First-principles data

Ir2Si on top of germanium (110) / DFT-r2SCAN / interface energy: 1.25 J/m²
MnCoNiSn (P4/nmm) / DFT-r2SCAN / largest atomic moment: 3.66 μB / magnetisation: 1.15 T / size of the spin polarisation at Fermi level: 15 % / lead of parallel spins over the best other order: 56 meV per magnetic atom; vs expt.: MnCoNiSn (F-43m): saturation moment per atom = 1.2 μB (5 K, magnetisation isotherm to 50 kOe)
face-centered cubic gold (100)/tetragonal strontium orthotitanate (001) stack / r²SCAN+rVV10 (remark: this method failed a lab check: work of separation) / work of separation: 0.827 J/m²
LiMg2Ga (Fm-3m, cubic) / DFT-r2SCAN / shear modulus: 31 GPa / Young's modulus: 75 GPa
tetragonal Ta3B2 (110)/cubic titanium carbide (100) stack / r²SCAN+rVV10 / work of separation: 3.98 J/m² / shortest distance across: 2.15 Å / contact potential: 0.336 eV
Mo0.25W0.75Se2 on MoS2 / HSE06 with r²SCAN's spin-orbit shift / calculated lower sheet's gap: 2.07 eV / calculated upper sheet's gap: 1.74 eV
film of monoclinic Ta6S (10-1) on cubic silicon (110) / r²SCAN+rVV10 with HSE06 band edges (remark: this method failed a lab check: a barrier's change between two metals on one substrate) / electron barrier: 0.491 eV / hole barrier: 0.625 eV
tetragonal zinc tin phosphide (110)/half-Heusler DyNiSb (110) stack / r²SCAN+rVV10 / work of separation: 1.68 J/m² / shortest distance across: 2.24 Å / interface dipole: 1.19 eV
Hf4C3O (Cmmm, orthorhombic) / DFT-r2SCAN / mass that the first step takes up as Mg: 1.3 %
tetragonal yttrium tetraboride (100)/chalcopyrite CaGeN2 (110) stack / r²SCAN+rVV10 / shortest distance across: 1.41 Å / interface dipole: 0.358 eV
P-3m1 BaMg2Sb2(0001) on P63/mmc BN(0001) / r²SCAN+rVV10 with HSE06 band edges / valence offset (film less substrate): 2.90 eV / conduction offset (film less substrate): -1.45 eV
cubic lanthanum monoselenide (100)/orthorhombic germanium monosulfide (100) stack / r²SCAN+rVV10 (remark: this method failed a lab check: work of separation) / work of separation: 0.883 J/m²
P63mc ZnO(11-20) on C2/c Y2MoO6(100) / r²SCAN+rVV10 / work of separation: 1.67 J/m² / shortest distance across: 1.92 Å / interface dipole: 0.358 eV
P63/mmc C(0001) on I-42m Ag2BaGeS4(110) / r²SCAN+rVV10 / shortest distance across: 3.03 Å / interface dipole: -0.252 eV
film of orthorhombic V3B4 (110) on trirutile-type magnesium tantalate (100) / r²SCAN+rVV10 with HSE06 band edges (remark: this method failed a lab check: a barrier's change between two metals on one substrate) / electron barrier: 1.07 eV / hole barrier: 3.37 eV
R3m GeTe(11-20) on Cm B4C(010) / r²SCAN+rVV10 with HSE06 band edges / valence offset (film less substrate): 1.61 eV / conduction offset (film less substrate): -1.47 eV